DFT results

compound, symmetry, case, functional, volume [Å³ per atom], expt.
SnLi8GeO8, "Amm2, #38", -, rigid-ion Morse (force field), 10, -
InAl4PSb4, I-4, -, HSE06, 28, -
LuLiO2, "I4_1/amd, #141", +0.75% biaxial strain in the (110) plane, AM05, 12, -
Ni3Co3FeMn, "Amm2, #38", -, PET-OMat-S (machine-learned potential), 11, -
Pt6CrSb, "P4/mmm, #123", -, MACE-MPA-0 (machine-learned potential), 16, -
AlIr2Ca2, "Immm, #71", -1.5% uniaxial strain along [001], r2SCAN, 20, -
NiK4O4, "C2/m, #12", spins alternating (001) planes, PBEsol, 17, -
BiLa2As, "P4/mmm, #123", at 1.5 GPa, r2SCAN, 33, -
Ba2GeSe4, P21/m, -, PET-OMAD-S (machine-learned potential), 30, volume = 30.72 Å³/atom (diffraction)
SnAu, "P6/mmm, #191", -, PBEsol, 24, SnAu (P63/mmc): volume = 22.35 Å³/atom (diffraction)
Rh2Pt3Cu2, R3m, at 4 GPa, PBEsol, 13, -
Sr4Se3, R-3m, -, rev-vdW-DF2, 34, -
InGaTe3, Cmc21, -, rev-vdW-DF2, 32, -
potassium ferrate(V), "I4/mmm, #139", -, HSE06, 18, K3FeO4 (Pnma): volume = 17.15 Å³/atom (diffraction)
BiSc7O4Se8, "I4mm, #107", -, PBEsol, 19, -
BiInZnTe, "R3m, #160", -, r2SCAN, 34, -
Y2CI2, "P-3m1, #164", -, SevenNet-l3i5+D3(BJ) (machine-learned potential), 26, -
"cubic iron(II,III) oxide", -, -1% uniaxial strain along [110], MACE-MPA-0 (machine-learned potential), 11, unstrained Fe3O4 (Fd-3m): volume = 10.57 Å³/atom (diffraction)
carbon diselenide, "Pa-3, #205", -, PET-OMat-S+D3(BJ) (machine-learned potential), 30, -
Ti6C3N2, C2/m, -, optPBE-vdW, 11, -
ScB3N4, "Amm2, #38", -, PBEsol, 8, -
tantalum phosphide, "Cmcm, #63", -, r2SCAN, 15, -
In2SrBaP2, "P-3m1, #164", -, B3PW91, 30, -
SrPbZnSb2, Cmc21, -, PET-MAD-S 1.6 (machine-learned potential), 31, -